First-principles data

| Compound | Symmetry | System | measured | Method | Result |
|---|---|---|---|---|---|
| MgMoN₂ | P6₃/mmc, hexagonal | +1% uniaxial deformation along [0001] | - | HSE06 hybrid DFT | calculated smallest valence-to-conduction band gap at the same k-point 2.435 eV |
| TiRhAs | F-43m, cubic | - | - | HSE06 hybrid DFT | calculated smallest valence-to-conduction band gap at the same k-point 2.382 eV |
| LiTiRhPb | F-43m, cubic | under 10 GPa | - | HSE06 hybrid DFT | calculated smallest valence-to-conduction band gap at the same k-point 2.122 eV |
| Mg₂CdSe₂Te | Cmc2₁, orthorhombic | - | - | optB86b-vdW | calculated smallest valence-to-conduction band gap at the same k-point 1.806 eV |
| GaAl₃P₂Sb₂ | P-4m2, tetragonal | - | - | HSE06 hybrid DFT | calculated smallest valence-to-conduction band gap at the same k-point 1.420 eV |
| Sr₃Ti₂SnO₉ | P-3m1, trigonal | -1.2% uniaxial deformation along [11-20] | - | HSE06 hybrid DFT | calculated smallest valence-to-conduction band gap at the same k-point 4.294 eV |
| YScIn₂N₄ | P2/m, monoclinic | (001) biaxial strain, ε_∥ = +2.4%, ε_⊥ = 0 | - | optB86b-vdW | calculated smallest valence-to-conduction band gap at the same k-point 1.651 eV |
| GaAlAs2 | Pmc21 | - | - | HSE06 hybrid DFT | calculated smallest valence-to-conduction band gap at the same k-point 1.840 eV |
| ordered Sr₀.₇₅Ca₀.₂₅O | Pm-3m, cubic | - | - | DFT-LDA | calculated smallest valence-to-conduction band gap at the same k-point 3.123 eV |
| InBNP | P3m1, trigonal | under 2.5 GPa | - | HSE06 hybrid DFT | calculated smallest valence-to-conduction band gap at the same k-point 0.768 eV |
| LiBSiO₄ | I-4, tetragonal | - | - | DD-RSH-CAM | calculated smallest valence-to-conduction band gap at the same k-point 11.70 eV |
| CsKWO2F4 | Cm | - | - | HSE06 hybrid DFT | calculated smallest valence-to-conduction band gap at the same k-point 4.622 eV |
| InAl₃BAs₅ | R3m, rhombohedral | - | - | HSE12 | calculated smallest valence-to-conduction band gap at the same k-point 0.493 eV |
| Cd2HgSeTe2 | P3m1 | - | - | HSE06 hybrid DFT | calculated smallest valence-to-conduction band gap at the same k-point 0.682 eV |
| GaBP₂ | P-4m2, tetragonal | - | - | mBJ | calculated smallest valence-to-conduction band gap at the same k-point 1.534 eV |
| Mg₂Cd₂SeTe₃ | Fmm2, orthorhombic | - | - | TASK | calculated smallest valence-to-conduction band gap at the same k-point 2.865 eV |
| RbLiCdSe₂ | I-4m2, tetragonal | lattice parameters set to RbLiCdS₂ values | - | DD-PBE0 | calculated smallest valence-to-conduction band gap at the same k-point 2.824 eV |
| GeCu₂O₄ | Fddd, orthorhombic | (110) in-plane biaxial strain of +2% | GeCu2O4 (I41/amd): ordered moment 0.89 μB (for Cu, roughly, at 2 K, by neutron diffraction, on a powder) | HISS | calculated smallest valence-to-conduction band gap at the same k-point 4.880 eV; maximum site-projected spin moment 0.791 μB; total energy per atom referenced to zero strain 4.933 meV/atom; half-trace of the in-plane stress tensor (compression negative) 3.627 GPa |
| β-BeO | - | (110) in-plane biaxial strain of +2% | unstrained BeO (P63mc): band gap 10.4 eV | GW (G0W0 from r²SCAN) | calculated smallest valence-to-conduction band gap at the same k-point 9.972 eV |
| NiAs-type BaO | P63/mmc | - | BaO (NaCl type, Fm-3m): smallest direct gap 3.98 eV (single crystal, 2 K, direct gap at X point) | DFT (PBEsol) | calculated smallest valence-to-conduction band gap at the same k-point 2.446 eV |
| AgBr₃ | R-3m, rhombohedral | - | - | r²SCANh | calculated smallest valence-to-conduction band gap at the same k-point 1.216 eV |
| LuFClI | R3m, rhombohedral | - | - | HSE06+D3(BJ) | calculated smallest valence-to-conduction band gap at the same k-point 3.963 eV; G_Hill 18.16 GPa; VRH-averaged elastic modulus E 46.86 GPa; single-crystal elastic constant C11 109.8 GPa; single-crystal elastic constant C12 52.93 GPa; single-crystal elastic constant C13 10.56 GPa |
| BaAuO4 | P-1 | - | - | LDA+U | calculated smallest valence-to-conduction band gap at the same k-point 1.039 eV |
| RbCu₃S₂ | C2/m, monoclinic | - | - | DFT-LDA | calculated smallest valence-to-conduction band gap at the same k-point 0.571 eV |